Simulation summary

At the SevenNet-0 (machine-learned potential) level, Ba<sub>2</sub>RuPbO<sub>6</sub> (P4/mmm) (+1.2% uniaxial deformation along [100]) shows a volume of 15.4 Å³/atom. At the SevenNet-0 (machine-learned potential) level, alpha-GaPO4 (P3121) (+2.4% biaxial strain in the (0001) plane) shows a volume of 14.1 Å³/atom. In experiments on unstrained GaPO4 (P3121), the volume is 12.74 Å³/atom (293 K, diffraction). At the LDA level, LiMgF<sub>3</sub> (Pm-3m) shows a volume of 8.7 Å³/atom. At the CHGNet 0.3.0 (machine-learned potential) level, LaSb2 (Cmcm) (+0.5% biaxial strain in the (001) plane) (remark: doubtful: it relaxed to a cell whose proportions differ from the given one's by over 8%) shows a volume of 30.3 Å³/atom. At the PBEsol level, In2GaAlS6 (Cm) shows a volume of 21.8 Å³/atom. At the PET-MAD-S 1.6 (machine-learned potential) level, ordered CsSn<sub>0.5</sub>Ge<sub>0.5</sub>Cl<sub>3</sub> (P4/mmm) (at a pressure of 8 GPa) shows a volume of 26.3 Å³/atom. At the r2SCAN level, ordered Ga<sub>0.25</sub>Al<sub>0.75</sub>N (P-43m) shows a volume of 10.7 Å³/atom. At the PET-OMAD-S (machine-learned potential) level, PbSrNb<sub>2</sub>O<sub>6</sub> (P4/mmm) (under biaxial strain of +1.2% in the (001) plane) shows a volume of 13.3 Å³/atom. According to SevenNet-0 (machine-learned potential), hexagonal niobium diboride has a volume of 9.4 Å³/atom. According to PET-OMat-S (machine-learned potential), Na<sub>3</sub>Fe<sub>3</sub>PtO<sub>8</sub> (R-3m) (remark: not the ground state) has a volume of 11.9 Å³/atom. At the PET-MAD-S 1.6 (machine-learned potential) level, Tl-2201 (I4/mmm) (+4.5% uniaxial deformation along [110]) shows a volume of 16.3 Å³/atom. In experiments on unstrained Tl2Ba2CuO6 (Cmce), the volume is 15.87 Å³/atom (diffraction). According to LDA, CrMoN<sub>2</sub> (P-3m1) (under biaxial strain of +2.4% in the (0001) plane) (remark: doubtful) has a volume of 9.0 Å³/atom. According to PBE, Si<sub>6</sub>GeC<sub>5</sub> (P31m) has a volume of 11.9 Å³/atom. At the r2SCAN level, Pd2Au (Immm) shows a volume of 15.8 Å³/atom. According to LDA, Mg<sub>6</sub>S<sub>2</sub>Se<sub>3</sub>Te (P3m1) has a volume of 25.1 Å³/atom. At the MS2 level, PbSi (F-43m) shows a volume of 30.2 Å³/atom. According to PET-OMat-S+D3(BJ) (machine-learned potential), Zr<sub>3</sub>Ge<sub>3</sub>N<sub>8</sub> (Imm2) has a volume of 12.2 Å³/atom. At the PBEsol level, monoclinic zirconia (P2<sub>1</sub>/c) (+1% uniaxial deformation along [010]) shows a volume of 11.7 Å³/atom. Experiment gives unstrained ZrO2 (P21/c) a volume of 11.88 Å³/atom (diffraction). According to PBEsol, ordered Ge<sub>0.5</sub>Si<sub>2.5</sub>N<sub>4</sub> (Pm) (under biaxial strain of -1% in the (001) plane) has a volume of 10.6 Å³/atom. At the LDA level, manganese disulfide (Pa-3) (collinear AFM, moments changing sign from one (001) plane to the next) shows a volume of 13.2 Å³/atom. According to PBE, MoWS6 (P4mm) has a volume of 33.3 Å³/atom. At the rigid-ion Morse (force field) level, alpha-cristobalite silica shows a volume of 13.3 Å³/atom. In the lab, SiO2 (P41212) shows a volume of 14.11 Å³/atom (10 K, diffraction). According to MACE-MPA-0 (machine-learned potential), NbMoN2 (P-6m2) (at 7.5 GPa) has a volume of 10.3 Å³/atom. According to SevenNet-l3i5 (machine-learned potential), Cd2SnO4 (Pbam) has a volume of 13.3 Å³/atom. Measurements on it find a volume of 12.51 Å³/atom (diffraction).